r²SCAN predicts that Pt3Ag5 (P4/mmm) has a unit-cell parameter a of 2.815 Å and a lattice parameter c of 16.57 Å.

r²SCAN+D3(BJ) gives a Te-for-Se substitution (site 3 of 4) in AuPSe4 (P-1) (1 in 24) a unit-cell parameter a of 6.038 Å, a lattice parameter b of 7.354 Å, a lattice parameter c of 8.083 Å, an average bond length at the dopant site (2 nearest neighbors) of 2.546 Å and a volume change per atom of 1.199 %.

r²SCAN predicts that pyrochlore Ca2Ta2O7 has a unit-cell parameter a of 10.45 Å. Experimentally, it has a = 10.37 Å (diffraction).

r²SCAN gives Mo substituting for Ta in wolframite-type ScTaO4 (P2/c) (1 in 4) a unit-cell parameter a of 4.814 Å, a lattice parameter b of 5.685 Å, a lattice parameter c of 5.127 Å, an average bond length at the dopant site (6 nearest neighbors) of 1.989 Å and a volume change per atom of -0.344 %.

r²SCAN gives Pt3Au (P4/mmm) a unit-cell parameter a of 2.801 Å, a lattice parameter c of 8.084 Å, a mass density of 20.48 g/cm^3, an average nearest-neighbor distance of 2.785 Å and a minimum nearest-neighbour distance of 2.780 Å.

r²SCAN predicts that a Bi-for-Zn substitution (6-fold site) in tetragonal Zn2TiO4 (1 in 8) has a unit-cell parameter a of 6.113 Å, a lattice parameter c of 8.480 Å, an average bond length at the dopant site (6 nearest neighbors) of 2.302 Å and a volume change per atom of 4.976 %.

r²SCAN predicts that Hf3Sb (I-4) has a unit-cell parameter a of 11.20 Å, a lattice parameter c of 5.663 Å, a mass density of 12.28 g/cm^3, an average nearest-neighbor distance of 2.881 Å and a minimum nearest-neighbour distance of 2.860 Å. Measurements on it find a = 11.19, c = 5.636 Å (Fe3P type, X-ray powder diffraction) and a density of 12.37 g/cm³ (Fe3P type, X-ray density, X-ray powder diffraction).

r²SCAN predicts that Sc3Ru2Au (P4/mmm) has a unit-cell parameter a of 3.267 Å, a lattice parameter c of 9.673 Å, a mass density of 8.588 g/cm^3, an average nearest-neighbor distance of 2.772 Å and a minimum nearest-neighbour distance of 2.724 Å.